{"compound": "spinel CdGa2O4", "space_group": "Fd-3m", "system": "neutral O vacancy, 28-atom cell", "method": "DFT-PBEsol", "average nearest-neighbor outward relaxation at the defect site [Å]": -0.099, "maximum host-atom displacement Δr_max [Å]": 0.558}
{"compound": "lanthanum iron silicide LaFeSi", "space_group": "P4/nmm", "method": "DFT (LDA)", "D(E) averaged from about 0.4 eV below to about 0.4 eV above EF [states/eV per atom]": 0.908}
{"compound": "indium gallium arsenide In2GaAs3", "space_group": "P3m1", "system": "(11-20) face, film 4.2 angstroms in thickness", "method": "DFT-PBEsol", "electron affinity (EA) [eV]": 3.66}
{"compound": "In2PSb", "space_group": "P3m1", "system": "(11-20) face, film 8.9 angstroms in thickness", "method": "DFT-PBE", "ionisation energy [eV]": 4.94}
{"compound": "PbSi3C3Sn", "system": "freestanding sheet", "method": "DFT-PBE", "remark": "doubtful", "WF [eV]": 4.22}
{"compound": "beta-silicon nitride", "space_group": "P63/m", "method": "DFT (LDA)", "computed electronic band gap [eV]": 4.14, "measured": "Si3N4 (Fd-3m): band gap 4.85 eV (powder, soft X-ray emission and absorption)"}
{"compound": "LiSi2N3", "space_group": "Cmc21", "method": "LAK", "remark": "doubtful: it includes the strain energy of another functional's geometry", "E_form [eV/atom]": -1.32}
{"compound": "manganese nickel palladium germanide Mn2NiPd3Ge3", "space_group": "Amm2", "method": "DFT-r2SCAN", "remark": "doubtful: it includes the strain energy of another functional's geometry", "energy of mixing ΔE_mix (reference states: MnPdGe and NiPdGe, both in space group P-62m) [meV atom⁻¹]": 23.50}
{"compound": "NaCl-type thorium mononitride", "system": "(0 0 1) face, film 10.2 angstroms in thickness", "method": "DFT-r2SCAN", "D(E) averaged from about 0.2 eV below to about 0.2 eV above EF [states/eV per atom]": 0.408}
{"compound": "InGaSSe", "system": "neutral Se vacancy in a sheet, 36-atom cell, from the pure elements", "method": "DFT-r2SCAN", "E_f [eV]": 3.27}
{"compound": "cobalt", "space_group": "Fm-3m", "system": "(1 1 0) face, film 7.3 angstroms in thickness", "method": "MEAM (force field)", "γ_surf [J/m2]": 2.25, "measured": "Co (Fm-3m): mean surface energy 1.95 J/m² (solid at melting point)"}
{"compound": "Ir-Rh-Al compound IrRh4Al5", "space_group": "P4/m", "system": "neutral V(Al) defect (next to 8 Rh), pure-element reservoirs, 30-atom supercell", "method": "PET-OMat-S (machine-learned potential)", "E_f [eV]": 2.25}
{"compound": "MgSn3O4", "space_group": "I4mm", "method": "MACE-MPA-0+D3(BJ) (machine-learned potential)", "lowest zone-center optical phonon frequency (negative if imaginary) [1/cm]": 79.33}
{"compound": "Mg4K4SbAs3", "space_group": "I4mm", "method": "DFT (LDA)", "remark": "doubtful", "hole effective mass (harmonic mean over directions) [m_0]": 0.580}
{"compound": "Ta2NbN3", "space_group": "P-6m2", "system": "O substituting for N (next to 3 Nb and 3 Ta), 1 in 12", "method": "DFT-PBE", "D(E) averaged from about 0.4 eV below to about 0.4 eV above EF [states/eV per atom]": 0.110}
{"compound": "In8Te3Se3S2", "space_group": "P3m1", "system": "Si(In) defect (site 4 of 8), 4.17% Si-doped", "method": "DFT (LDA)", "computed gap between the highest occupied and lowest unoccupied levels [eV]": 0.000}